Computed values

As measured, ZrTe (P-6m2) has a volume of 23.68 Å³/atom (diffraction). At the DFT-PBEsol level, ZrTe (P-6m2) shows a cell volume per atom of 23 A^3/atom.
At the DFT-PBEsol level, GaBP2 (P3m1) (+2% [1-100] uniaxial strain, lateral dimensions fixed) shows an E_strain of 4.034 meV/atom and an applied uniaxial stress (σ > 0 for tension) of 4.133 GPa.
According to SevenNet-l3i5 (machine-learned potential), Ca3AuSn2 (P4/mmm) has a stiffness matrix element C44 of 14.57 GPa, a ν (Hill average) of 0.359, a longitudinal wave velocity of the polycrystalline aggregate of 3.257 km s⁻¹, a vt (polycrystal) of 1.528 km s⁻¹ and a ΘD (elastic) of 170.8 K.
At the DFT (r2SCAN) level, CaPbSe2 (P4/mmm) (at the lattice parameters of SrPbSe2) (remark: without LO-TO splitting) shows a highest optical phonon frequency at Γ of 128 cm^-1.
At the r2SCAN+D3(BJ) level, PtTa2S4Se2 (C2/m) shows a lowest optical phonon frequency at Γ (imaginary shown as negative) of 59.93 cm^-1.
At the PBEsol+D3 level, Cd3STeSe (Cm) (remark: doubtful: it includes the strain energy of another functional's geometry) shows a formation energy referenced to the P3m1 phases of Cd3STe2 and Cd3SSe2 of 3.924 meV/atom.
At the optB88-vdW level, WReS3Te (P3m1) (+1.12% [0001]/[1-100] shear strain) shows a calculated energy gap of 0.0 eV.
At the hybrid DFT (HSE06) level, La2Mn2O3Te2 (I4/mmm) (at the lattice parameters of La2Mn2O3Se2) (remark: without LO-TO splitting) shows a highest optical phonon frequency at Γ of 462 cm^-1.